Simulation summary

We ran r2SCAN meta-GGA on Cu6Ba3Si2Ge in C2/m and found that its bulk modulus K is 62 GPa.
We ran PET-OMAD-S (machine-learned potential) on the hafnium niobium tungsten silicide HfNb2WSi2 in Fmm2 and found that its bulk modulus K is 172 GPa.
We ran SevenNet-0 (machine-learned potential) on the potassium cadmium fluoride KCd2F5 in Immm and found that its bulk modulus K is 53 GPa.
When the hafnium zirconium oxide HfZrO in P3m1 is calculated with MACE-MPA-0 (machine-learned potential), the bulk modulus K is 178 GPa.
When Mg2ZnV2O8 in C2/m is calculated with PET-OMAD-S+D3(BJ) (machine-learned potential), the bulk modulus K is 129 GPa.
When TiRu3Al2 intermetallic in Cmmm is calculated with PET-MAD-S 1.6 (machine-learned potential), the bulk modulus K is 193 GPa.
When ordered K0.5Li0.5CuBr2 in I222 is calculated with DFT (PBEsol), the bulk modulus K is 12 GPa.
We ran AFQMC on zincblende scandium mononitride and found that its bulk modulus K is 144 GPa. When ScN (Fm-3m) is measured, the bulk modulus is 221 GPa (powder, synchrotron XRD in a diamond anvil cell to 53.9 GPa).
We ran DFT (PBEsol) on LaSc2Ga2 in I4/mmm and found that its bulk modulus K is 68 GPa.
When the strontium magnesium oxide SrMg5O6 in C2/m is calculated with rigid-ion Morse (force field), the bulk modulus K is 135 GPa.
When Ag2GeS2Se in Cmc21 is calculated with PET-OMat-S (machine-learned potential), the bulk modulus K is 49 GPa.
We ran Stillinger-Weber (force field) on ordered Zn0.75Hg0.25S0.5Se0.5 in C2 and found that its bulk modulus K is 77 GPa.
We ran DFT (PBEsol) on ordered Hf1.5Zr0.5Rh in P4/mmm and found that its bulk modulus K is 149 GPa.
We ran r2SCAN meta-GGA on RuNi3Cu2 intermetallic in P3m1 (remark: doubtful) and found that its bulk modulus K is 209 GPa.
We ran MACE-MPA-0 (machine-learned potential) on the vanadium molybdenum silicide VMoSi in P-62m and found that its bulk modulus K is 193 GPa.
We ran DFT (PBEsol) on Y2Ag2MgGa2 intermetallic in C2/m and found that its bulk modulus K is 75 GPa.